1. Ag2FeNi3O8 (space group R-3m): PBEsol max. atomic spin moment m_s 1.233 μ_B
2. Ti4IrNi3Si4 (space group Pm, No. 6), neutral Ti vacancy (V_Ti) (next to 2 Ir, 4 Ni and 5 Si), 24-atom cell: PBEsol density of electronic states g(E) within roughly 0.4 eV on either side of the Fermi level 0.703 states/eV per atom
3. BaCa2S3(11-20) slab (space group P-3m1, No. 164), 8.3 Å film: PBE+D4 VBM depth below vacuum 4.27 eV
4. MgHg2STe2 (space group P3m1), (11-20) surface, 6.7 Å film: HSE06 calculated min. direct gap 1.841 eV
5. zinc-blende BP (space group F-43m): LDA V/N 11.4 A^3/atom; vs experiment: volume = 11.77 Å³/atom (diffraction)
6. SnGe(11-20) slab (space group P3m1, No. 156), 6.5 Å film, hydrogen-capped: PBEsol+D3(BJ) VBM depth below vacuum 4.64 eV
7. SnBiSbTe4 (space group R3m), sheet, 1 layer: PBE (remark: doubtful) VBM depth below vacuum 4.94 eV
8. Ge3Sn(11-20) slab (space group P3m1, No. 156), 4.2 Å film, hydrogen-capped: WC (remark: doubtful: it includes the strain energy of another functional's geometry) surface energy referenced to the bulk and molecular H2 0.241 J m⁻²
9. rock-salt NaCl(1 1 0) slab (space group Fm-3m, No. 225), 18.1 Å film: PBE0@PBE calculated energy gap 6.38 eV; vs experiment: bulk NaCl (Fm-3m): band gap = 8.77 eV (direct)
10. MgCd2SeTe2(0 1 0) slab (space group Cm, No. 8), 9.0 Å film: r2SCAN ⟨d_NN⟩ 2.647 Å, separation of the film's two opposite outermost atomic planes 7.406 Å, smallest interatomic separation 2.502 Å
11. InAl4P3As2 (space group Imm2, No. 44): PBEsol (remark: doubtful) electron band mass 0.36 m0
12. 3R-NbSe2 (space group R3m, No. 160), 2D sheet, 2 layers: PBE+D3(BJ) (remark: doubtful: the result may have an error that comes from the set-up or the analysis) work function 5.54 eV; vs experiment: NbSe2 (P63/mmc): work function = 5.9 eV
13. 9R-ZnS(11-20) slab, 3.7 Å film: LDA calculated energy gap 3.00 eV; vs experiment: bulk ZnS (sphalerite, F-43m): band gap = 3.6 eV (at Γ)
14. NaScNCl (space group R3m, No. 160): PBEsol V/N 15.7 A^3/atom
15. CsK3Hg4Sb4 (space group P2/m, No. 10): PBEsol+D3 (remark: doubtful: it relaxed to a cell whose proportions differ from the given one's by over 8%) Hill-averaged shear modulus G_H 17.09 GPa, Young's modulus (Voigt–Reuss–Hill average) 42.05 GPa
16. Li4Ag2InBi (space group R3m), (11-20) surface, 9.3 Å film: PBEsol ⟨d_NN⟩ 2.740 Å, separation of the film's two opposite outermost atomic planes 7.768 Å, smallest interatomic separation 2.653 Å
17. 2H-AlN(10-10) slab, 8.1 Å film: PBE0@PBE calculated energy gap 4.55 eV; vs experiment: bulk AlN (2H, P63mc): band gap = 6.2 eV (300 K)
18. Si2AsP (space group Cm, No. 8), 2D sheet, 2 layers: PBE+D3(BJ) ⟨d_NN⟩ 2.304 Å, thickness d from the bottommost to the topmost atom 11.42 Å, avg. interlayer spacing 6.654 Å
19. Fe3Ni2(1 1 0) slab (space group C2/m, No. 12), 7.5 Å film: PBE density of electronic states g(E) within roughly 0.2 eV on either side of the Fermi level 1.081 states/eV per atom, spin polarization near the Fermi level -67.67 %, max. atomic spin moment m_s 2.983 μ_B
20. TiNbSi4 (space group Amm2), (010) surface, 7.0 Å film: LDA (remark: doubtful: it includes the strain energy of another functional's geometry) specific surface energy 2.16 J m⁻²
21. MoW3S4Se4, 2D sheet: PBEsol ⟨d_NN⟩ 2.439 Å, thickness d from the bottommost to the topmost atom 3.239 Å, a 6.416 Å, average nearest-neighbor distance around W (CN = 6) 2.461 Å, average nearest-neighbor distance around Mo (CN = 6) 2.460 Å
22. ZrHf2N4 (space group R3m), O substituting for N (site 3 of 4), 6.25% O: PBEsol a 6.370 Å, unit-cell parameter c 15.68 Å, average bond length at the dopant site (4 nearest neighbors) 2.209 Å, volume change per atom -0.241 %
23. Sn3SiGe4 (space group P-43m, No. 215): PET-OMat-S (machine-learned potential) B_0 50 GPa
24. Cd5S3SeTe (space group R3m), (11-20) surface, 8.5 Å film: HSE06 VBM depth below vacuum 6.15 eV